Computed values

[hybrid DFT (HSE06)] B2 Eu1 S4 (P2₁/c): calculated smallest direct gap = 2.96 eV
[r²SCAN+rVV10] Na5P3O10·6H2O (P-1): εs = 5.2
[DFT (r2SCAN)] Ga1 Ni1 Ti1 (P6̄2m): E_f = -0.58 eV atom⁻¹
[DFT (r2SCAN)] Ba2 Bi3 Sr3 (P6₃/mcm): cell volume per atom = 41.8 Å³/atom
[DFT (r2SCAN)] Co1 Se4 Zr2 (C2/m): net spin moment = 0.00 Bohr magnetons per atom
[an optimally tuned hybrid (PBE-based, with a spin-orbit correction)] MgZn3Te4 (I-42m): calculated smallest vertical gap minus fundamental gap at the optimally tuned hybrid level = 0.00 eV
[an optimally tuned hybrid (PBE-based)] CdCN2 (R-3m): tuned amount of Fock exchange in the short range = 27.6 %, spread of the WF selected for tuning = 4.64 Å²
[HSE06 with spin-orbit coupling where it matters, at 300 K] As1 F1 Sr1 Zn1 (P4/nmm): HSE06 electron DOS mass = 0.37 m_e
[DFT (r2SCAN)] Mg8 Ru1 (I4/mmm): electrical resistivity of a square nanowire 8 nm wide at 300 K (r2SCAN, with any SOC correction) = 21.7 μΩ·cm, τ_Drude (300 K, r2SCAN, SOC-corrected where applicable) = 21.1 fs, electrical resistivity due to phonon scattering at 77 K in the Ziman approximation, using r2SCAN with any correction for spin-orbit interaction = 2.33 μΩ·cm, plasma energy ħω_p calculated with r2SCAN, including any SOC shift = 4.06 eV, r2SCAN phonon-limited temperature coefficient of resistivity α at 300 K with any correction for spin-orbit coupling = 0.365 % per K, ratio of the largest to the smallest principal resistivity = 1.43
[DFT (r2SCAN)] Ga3 Rh4 Ta1 (I4/mmm): cell volume per atom = 14.2 Å³/atom
[r²SCAN+rVV10] BN (Fmm2): calculated smallest direct gap = 5.13 eV [experimental value: BN (hexagonal (layered), P63/mmc): smallest direct gap 6.42 eV (film, 300 K, photocurrent excitation spectroscopy)]
[DFT (r2SCAN)] S4 Sn1 Zn2 (I4̄): E_f = -0.73 eV atom⁻¹